Simulation summary

Calculations on wurtzite ZnSe (P63mc) with HSE06 yield a cell parameter a of 4.027 Å and a c lattice constant of 6.604 Å. In experiments on ZnSe (P63mc), a = 3.98, c = 6.53 Å (wurtzite).
With r2SCAN+D3(BJ), we obtain for the La_Y defect in YTeBr (Pmmn) (1 out of 8) a computed largest Eg near the Fermi energy of 1.705 eV and a computed E_gap (HOMO-LUMO) of 1.705 eV.
Calculations on the (010) BiLa6Se5 surface (C2/m) (slab thickness = 19.5 Å) with HSE06 yield an E_vac − EF of 2.21 eV.
Calculations on Al4Lu3LaO12 (Im-3m) with r²SCAN yield an E_f of -3.45 eV/atom.
Calculations on the (110) surface of Ba2CdTeO6 (Fm-3m) (8.8 Å film) with HSE06 yield a computed E_gap of 2.45 eV. Experimentally, bulk Ba2CdTeO6 (I4/m) has a band gap of 3.3 eV (powder, diffuse reflectance).
Calculations on the neutral V_In defect in BiAu2In (Pmmn) (pure-element reservoirs, 32-atom supercell) with r²SCAN yield a defect formation enthalpy ΔHf of 1.59 eV.
Calculations on the (100) HgSn2S3 surface (I4/mmm) (slab thickness = 8.1 Å) with r2SCAN+SOC yield a computed direct gap Eg,dir of 1.545 eV.
With LDA, we obtain for the neutral V_In defect (site 1 of 4) in GaIn4ScN6 (Cm) (pure-element reservoirs, 36-atom supercell) (remark: doubtful: it includes the strain energy of another functional's geometry) a defect formation enthalpy ΔHf of 6.82 eV.
With PBEsol, we obtain for the neutral v_V defect (10-fold site) in V2TiZrSi8 (P1) (pure-element reservoirs, 36-atom supercell) a defect formation enthalpy ΔHf of 1.47 eV.
With BEEF-vdW, we obtain for the (100) SnAgBa surface (P4/nmm) (slab thickness = 7.3 Å) a computed E_gap of 0.00 eV.
Calculations on AlIn3N3P (P3m1) with CHGNet 0.3.0 (machine-learned potential) yield a mean atomic volume of 16.6 Å³ per atom.
Calculations on the (100) Pt4Co2Fe3 surface (C2/m) (slab thickness = 7.9 Å) with PBEsol yield an E_vac − EF of 4.57 eV.
With HSE06, we obtain for Mo substituting for Nb in NbOBrI2 (C2/m) (1 in 6) a computed largest Eg near the Fermi energy of 1.290 eV, a computed E_gap (HOMO-LUMO) of 1.290 eV, a total spin magnetic moment of the cell of 1 Bohr magnetons and a largest atomic spin magnetic moment of 0.846 Bohr magnetons.
Calculations on the Ir_Pt defect in AgPt2Se4 (I41/amd) (1 out of 8) with PBEsol yield a substitutional energy of -0.21 eV.
With HSE06+D3(BJ), we obtain for the Te_Cl defect (site 3 of 6) in FeCl3 (P1) (1 out of 24) (remark: doubtful) a computed largest Eg near the Fermi energy of 1.016 eV.
Calculations on Sn3GaPt2Ca2 (Cm) with r2SCAN+SOC yield a density of states within about 0.4 eV of the Fermi energy of 0.313 states/eV per atom.
Calculations on the Pb_In defect (12-fold site) in In5FeLa (P4/mmm) (1 out of 20) with PBEsol (remark: not the ground state) yield a substitutional energy of 0.11 eV.
Calculations on the (11-20) HgCdTe2 surface (P3m1) (slab thickness = 4.6 Å) with HSE03 yield a computed direct gap Eg,dir of 2.420 eV.
With PBEsol, we obtain for Cd4ZnSTeSe3 (C2) a mean atomic volume of 27.4 Å³ per atom.
Calculations on the (100) SnPb2S3 surface (Immm) (slab thickness = 4.1 Å) with LDA yield a γ_surf of 0.40 J/m^2.
Calculations on IrY3O (Cmcm) with HSE06 yield a computed E_gap of 0.00 eV.
Calculations on the (100) WHfS4 surface (P21) (slab thickness = 16.9 Å) with LDA yield a computed E_gap of 0.00 eV.
Calculations on the (110) Na5H4F surface (C2/m) (slab thickness = 9.5 Å) with HSE06 yield a computed direct gap Eg,dir of 3.726 eV.
Calculations on Zn substituting for Si in TiMnRuSi (F-43m) (1 in 8) with PBEsol yield a density of states within about 0.4 eV of the Fermi energy of 0.820 states/eV per atom, a spin polarization around the Fermi energy of -57.73 %, a total spin magnetic moment of the cell of 9.025 Bohr magnetons and a largest atomic spin magnetic moment of 1.546 Bohr magnetons.